formula & symmetry & case & functional & result & measured \\
\hline
BiSb$_{3}$Te$_{6}$ & Cm, #8 & - & HISS & theoretical E$_{g}$ 0.79 eV & BiSb3Te6 (alloy, R-3m): band gap = 0.17 eV (FTIR absorption edge) \\
Ti$_{2}$Co & I4/mmm, #139 & under 4 GPa pressure & DFT (PBEsol) & electronic DOS in a window of about ±0.2 eV centered on the Fermi energy 0.860 states/eV per atom; Fermi-surface average of v$_{F}$ 2.768 10⁵ m/s; spin polarization ratio near the Fermi energy 5.04 %; maximum local spin moment 0.222 μ_B & - \\